Simulation summary

Task: estimate the HISS result for ordered In$_{0.6}$Ga$_{0.4}$As$_{0.8}$Sb$_{0.2}$ [R3m, #160] (at a pressure of 3 GPa).
Answer: volume 25.7 Å^3/atom

Task: estimate the DFT-HSE06 result for greenockite (CdS) (+1.5% (11$\bar{2}$0) biaxial strain, out-of-plane dimension fixed).
Answer: calculated smallest valence-to-conduction band gap at the same k-point 2.028 eV
In experiments on unstrained CdS (wurtzite, P63mc), the band gap is 2.41 eV (direct).

Q: What does DFT-PBEsol give for HfV$_2$Rh$_9$ [P$\bar{3}$m1, #164] (+0.8% equibiaxial strain in (0001))?
A: The N(E) within ~0.4 eV of E$_F$ is 0.738 states/eV per atom, the E$_{strained}$ − E$_{unstrained}$ is 3.246 meV atom⁻¹ and the mean biaxial stress (tension positive) is 4.603 GPa.

Task: estimate the PBE0 result for ScAlN2 [P3m1] (at 10 GPa).
Answer: calculated bandgap energy 3.72 eV

Task: estimate the DFT-r2SCAN result for Au$_2$AgSn$_2$ [P$\bar{3}$m1, #164] (cell parameters taken from Pd$_2$AgSn$_2$) (remark: doubtful).
Answer: N(E) within ~0.2 eV of E$_F$ 0.316 states/eV per atom

Q: What does HSE12s give for Y$_2$ZrN$_3$ [P$\bar{3}$m1, #164] (at a pressure of 12 GPa)?
A: The N(E) within ~0.2 eV of E$_F$ is 0.157 states/eV per atom.

Q: What does DFT-r2SCAN give for Hf3C2N [I4/mmm]?
A: The N(E) within ~0.2 eV of E$_F$ is 0.181 states/eV per atom, the Drude ħω_p (rms average over x, y and z) is 5.787 eV, the basal-plane Drude plasma energy ħω_p is 5.859 eV, the c-axis Drude plasma frequency is 5.640 eV, the (ρλ)_avg over directions is 13.68 10⁻¹⁶ Ω m² and the resistivity–mean free path product in the basal plane is 13.36 10⁻¹⁶ Ω m².

Task: estimate the DFT-HSE06 result for RuLaBa2O6 [#148] (-2% uniaxial strain along [11-20]) (remark: not the ground state).
Answer: maximum site-projected spin moment 1.882 Bohr magnetons, E$_{strained}$ − E$_{unstrained}$ 0.517 meV atom⁻¹ and longitudinal stress in uniaxial tension (+) or compression (−) -1.193 GPa
Experimentally, unstrained RuLaBa2O6 (P-1) has an ordered moment of 1.96 μB (powder, for Ru, neutron diffraction).

Q: What does WC give for ordered Mg$_2$Sn$_{0.5}$Ge$_{0.5}$ [P4/mmm, #123] (remark: doubtful: it includes the strain energy of another functional's geometry)?
A: The ΔE$_{mix}$ vs. Fm$\bar{3}$m Mg$_2$Ge and Fm$\bar{3}$m Mg$_2$Sn is 14.82 meV atom⁻¹.

Q: What does DFT-HSE06 give for AlSiP [P3m1, #156] (-4.5% equibiaxial strain in (0001))?
A: The calculated smallest valence-to-conduction band gap at the same k-point is 2.755 eV.

Task: estimate the DFT-PBEsol result for CuAu-ordered GaAlN2 [P-4m2].
Answer: softest optical mode frequency at q = 0 (negative if unstable) 251.5 cm-1, κ$_L$ perpendicular to c at 300 K 145.8 W m⁻¹ K⁻¹ and lattice thermal conductivity (κ$_{xx}$ + κ$_{yy}$ + κ$_{zz}$)/3 at 300 K with one isotope per element 141.6 W m⁻¹ K⁻¹

Task: estimate the DFT-PBEsol result for Ga$_2$Se$_2$Te [I4$_1$md, #109] (+4.5% equibiaxial strain in (100)).
Answer: softest optical mode frequency at q = 0 (negative if unstable) 30.68 cm-1